DFT results

| Formula | Symmetry | Case | Method | Remark | Result | observed |
|---|---|---|---|---|---|---|
| Hg2MgLi4Ge | R3m, no. 160 | - | PBE+D3(BJ) | - | density of states within about 0.4 eV of the Fermi level 0.242 states/eV per atom | - |
| SnCdNa2 | P63/mmc, no. 194 | neutral antisite cadmium on the tin sublattice, 32-atom cell, from the pure elements | DFT-PBEsol | doubtful | defect formation energy 0.58 eV | - |
| GaAlAsSb | P3m1 | (11-20) surface, 4.2 Å film | HSE06@PBE | - | electron affinity 3.48 eV | - |
| ordered GaAs0.75P0.25 | P-43m, no. 215 | - | PET-OMAD-S (machine-learned potential) | - | bulk modulus 67 GPa | - |
| Eu2Pt2Al5Ga | Amm2 | - | DFT-PBEsol | - | density 7.688 g/cm³; mean distance to the nearest neighbour 2.609 Å; lattice constant a 5.994 Å; lattice constant b 5.992 Å; lattice constant c 10.81 Å; mean distance from Ga to its 4 nearest neighbours 2.618 Å | - |
| CdAg2Li(110) slab | Fm-3m, no. 225 | 9.4 Å film | PBE+D3 | doubtful | density of states within about 0.2 eV of the Fermi level 0.407 states/eV per atom | - |
| ordered ZrSn0.5Si0.5O4(100) slab | I-4m2, no. 119 | 3.4 Å film | HSE06@PBE | - | ionization potential 7.86 eV | - |
| ordered Hf0.5Ti0.5O2 | P21212, no. 18 | - | vdW-DF-cx | doubtful: it includes the strain energy of another functional's geometry | energy of formation -3.51 eV per atom | HfTiO4 (orthorhombic alpha-PbO2 type, disordered, Pbcn): formation enthalpy -2034 kJ/mol (powder, 298 K, oxide-melt solution calorimetry with tabulated oxide enthalpies) |
| fcc Ti | - | - | BLYP | - | density of states within about 0.4 eV of the Fermi level 1.732 states/eV per atom | - |
| AlCu | Pmmn | (001) surface, 15.5 Å film | DFT-PBE | - | surface energy 1.28 J/m² | - |
| Ga2NAs(11-20) slab | P3m1, no. 156 | 7.1 Å film | DFT (r2SCAN) | - | electron affinity 4.30 eV | - |
| ordered Sn0.5Si0.5Ge2Pb | Amm2, no. 38 | - | PET-MAD-S 1.6 (machine-learned potential) | - | energy of formation 0.17 eV per atom | - |
| polar orthorhombic ZrO2(010) slab | - | 5.1 Å film | DFT-PBEsol | - | surface energy 1.60 J/m² | ZrO2 (monoclinic, P21/c): mean surface energy 2.9 J/m² (surface enthalpy, hydrated surface, averaged over facets, calorimetry on nanoparticles) |
| ordered TlAlPSb0.5As0.5 | Pm, no. 6 | - | PBEsol+D3(BJ) | doubtful: it includes the strain energy of another functional's geometry | energy of mixing from TlAlPAs and TlAlPSb in the P3m1 structure 6.179 meV/atom | - |
| ordered TaW0.5Mo0.5N2 | P-6m2, no. 187 | lead substituting for tungsten, 1 in 4 | DFT (r2SCAN) | - | density of states within about 0.4 eV of the Fermi level 0.378 states/eV per atom | - |
| CuAgAs2Te2 | Pmn21, no. 31 | selenium substituting for tellurium (next to 3 Ag and 1 As), 1 in 8 | AM05 | doubtful: it includes the strain energy of another functional's geometry | substitution energy -0.33 eV | - |
| ordered In0.25Ga0.75Sb0.75As0.25 | Amm2, no. 38 | - | PET-OMat-S (machine-learned potential) | - | volume 29.9 Å³ per atom | - |
| InGa4AlP6 | R3 | Si substituting for Ga (site 1 of 2), 1 in 8 | optB88-vdW | - | calculated widest gap near the Fermi level 1.187 eV; calculated gap between filled and empty levels 0.000 eV | - |
| Ge2CO2 | I-4m2, no. 119 | neutral germanium vacancy defect, 25-atom cell, from the pure elements | PBE+D3(BJ) | - | defect formation energy 8.04 eV | - |
| NaCl-type InSe | - | cadmium substituting for indium, 1 in 16 | DFT-PBE | - | lattice constant a 5.906 Å; mean distance from the doped site to its 6 nearest neighbours 2.897 Å; change in volume per atom -0.726 % | - |
| ordered Ge0.5SiSn0.5C | P3m1, no. 156 | - | WC | - | density of states within about 0.4 eV of the Fermi level 0.122 states/eV per atom | - |
| hexagonal BaTiO3 | P63/mmc | neutral Ti vacancy (site 2 of 2), 30-atom cell | DFT-PBE | - | mean outward shift of the defect site's first shell of neighbours 0.155 Å; largest shift of a host atom 0.204 Å | - |
| ordered Sn0.125Si0.375Ge0.5 | Cm, no. 8 | neutral antisite silicon on the germanium sublattice (site 2 of 4), 32-atom cell, from the pure elements | DFT-PBEsol | doubtful: it includes the strain energy of another functional's geometry | defect formation energy 0.08 eV | - |
| PdK2Cl4 | P4/mmm, no. 123 | strontium substituting for potassium, under +0.75% of biaxial strain in the (001) plane, 1 in 8 | DFT-PBEsol | doubtful | net spin moment of the cell 0.351 μB; largest spin moment on one atom 0.049 μB | - |
| Al6As2PSb3 | Cm, no. 8 | - | DFT-PBEsol | - | hole mass (harmonic mean over directions) 0.186 m_e | - |
| HgGeSe2(100) slab | Pmn21, no. 31 | 3.9 Å film | hybrid DFT (HSE06) | - | calculated smallest direct gap 0.996 eV | - |
| IrMo(11-20) slab | P-6m2, no. 187 | 6.9 Å film | SCAN | - | density of states within about 0.2 eV of the Fermi level 1.026 states/eV per atom | - |
| GaLiO2(001) slab | P41212, no. 92 | 6.4 Å film | DFT-PBEsol | - | calculated band gap 2.68 eV | bulk GaLiO2 (Pna21): band gap 5.6 eV (powder, optical band gap) |
| ordered NbW0.5Mo0.5(010) slab | Cmm2, no. 35 | 4.6 Å film | DFT-PBE | - | work function 4.45 eV | - |
| Al5GaSe3S3 | - | sheet | DFT-PBE | doubtful | electron affinity 3.79 eV | - |
| ZrSiC2(010) slab | Pmc21, no. 26 | 18.7 Å film | DFT-PBE | - | work function 3.33 eV | - |
| Ge3Si3N8 | C2 | Al substituting for Ge (site 1 of 2), 1 in 6 | PBE+D3(BJ) | doubtful: it includes the strain energy of another functional's geometry | substitution energy -1.43 eV | - |